First-principles data

Within HSE06 hybrid DFT, In₃Se (R-3m) is found to have a volume of 27.0 Å3/atom.
Within SCAN+rVV10, SnC₂N₄ (Pn-3m) is found to have a volume of 27.5 Å3/atom.
Pb₂SnCd₂Se₅ (I4mm) was studied in N12, where its volume equals 26.3 Å3/atom.
Within MACE-MPA-0+D3(BJ) (machine-learned potential), Ca₂AuO₂Cl (R-3m) ((0001) plane strained biaxially by +2%) is found to have a volume of 19.4 Å3/atom.
La₂Pd₆In (P-3m1) was studied in HSE06 hybrid DFT, where its volume equals 20.2 Å3/atom.
Within HSE06+D3(BJ), C₄H₁₀F₄GeS₂ (P2₁/c) (external pressure of 1.5 GPa) is found to have a volume of 9.4 Å3/atom. In the lab, C4H10F4GeS2 (P21/c) at ambient pressure shows a volume of 10.28 Å³/atom (120 K, diffraction).
RuAl₂ (I4/mmm) ((100) plane strained biaxially by -1.5%) was studied in AM05, where its volume equals 13.4 Å3/atom.
Pb₂Zn₃S₅ (R3m) (external pressure of 6 GPa) was studied in optB88-vdW, where its volume equals 23.2 Å3/atom.
Within r2SCAN meta-GGA, Ir5Zn3 (Cmmm) is found to have a volume of 14.1 Å3/atom.
alpha-ThSi2-type LaSi2 (I41/amd) was studied in DFT-LDA, where its volume equals 20.6 Å3/atom.
HfV₃O₆ (R-3) was studied in PET-MAD-S 1.6 (machine-learned potential), where its volume equals 12.1 Å3/atom.
Sc2MnCuGa4 (Amm2) was studied in DFT (PBEsol), where its volume equals 15.8 Å3/atom.
TiMo₅Ge₂ (P-4m2) (external pressure of 12 GPa) was studied in r2SCAN meta-GGA, where its volume equals 14.4 Å3/atom.
Within r2SCAN meta-GGA, ordered Hg₀.₂₅Cd₀.₇₅S₀.₈₇₅Se₀.₁₂₅ (P3m1) is found to have a volume of 26.1 Å3/atom.
Sb2Se2Te (R-3m) (+1% uniaxial strain along [11-20]) was studied in r2SCAN+D3(BJ), where its volume equals 28.9 Å3/atom. In the lab, unstrained Sb2Se2Te (R3m) shows a volume of 28.79 Å³/atom (diffraction).
Within r2SCAN meta-GGA, Al₂Se₃ (Pna2₁) (external pressure of 3 GPa) is found to have a volume of 20.8 Å3/atom. Experimentally, Al2Se3 (Cc) at ambient pressure has a volume of 24.63 Å³/atom (diffraction).
Within SG4, ordered In₀.₂₅Ga₀.₇₅Sb₀.₅As₀.₅ (P3m1) is found to have a volume of 26.9 Å3/atom.
Within HSE06 hybrid DFT, UReB₃ (P6₃/mmc) ((0001) plane strained biaxially by +3.6%) is found to have a volume of 11.8 Å3/atom. In the lab, unstrained UReB3 (P63/mmc) shows a volume of 11.40 Å³/atom (diffraction).
LiMgPt₃Si (R3m) was studied in DFT (PBEsol), where its volume equals 15.5 Å3/atom.
Within PET-OMat-S (machine-learned potential), Na₂CN₂ (C2/m) is found to have a volume of 13.4 Å3/atom.
Within HSE06 hybrid DFT, ZrAu₂Al (Fm-3m) is found to have a volume of 18.0 Å3/atom.
Within PET-OMat-S (machine-learned potential), Ga₆InP₆Sb (R3m) is found to have a volume of 22.8 Å3/atom.
HfTiSnS6 (R3) was studied in r2SCAN+D3(BJ), where its volume equals 21.6 Å3/atom.
C12H4I4O2S4 (P-1) (at 8 GPa) was studied in rVV10, where its volume equals 13.4 Å3/atom. Experiment gives C12H4I4O2S4 (P-1) at ambient pressure a volume of 17.76 Å³/atom (300 K, diffraction).
Within DFT (PBEsol), CdSr₂RhO₅ (Immm) is found to have a volume of 14.0 Å3/atom.
Within PET-MAD-S 1.6 (machine-learned potential), RaAs₂O₆ (P-31m) (under uniaxial strain of +1.6% in the [1-100] direction) is found to have a volume of 14.1 Å3/atom.
Within DFT (PBEsol), CrFe₅Al₂ (I4/mmm) (under uniaxial strain of +1.2% in the [001] direction) is found to have a volume of 11.0 Å3/atom.
AgNiIn2 (P3m1) (at 4 GPa) was studied in r2SCAN meta-GGA, where its volume equals 18.2 Å3/atom.
Sb₂Te₃ (R-3c) (under uniaxial strain of +2% in the [1-100] direction) was studied in DFT-LDA, where its volume equals 34.0 Å3/atom. When unstrained Sb2Te3 (R-3m) is measured, the volume is 31.97 Å³/atom (302 K, diffraction).
Within rev-vdW-DF2, Mo₃VSe₃Te₅ (P3m1) (external pressure of 3 GPa) is found to have a volume of 22.0 Å3/atom.
Within r2SCAN meta-GGA, La6Co2Ni (P-31m) is found to have a volume of 31.8 Å3/atom.
YbCoIn₂ (Cmcm) was studied in DFT (PBEsol), where its volume equals 20.0 Å3/atom.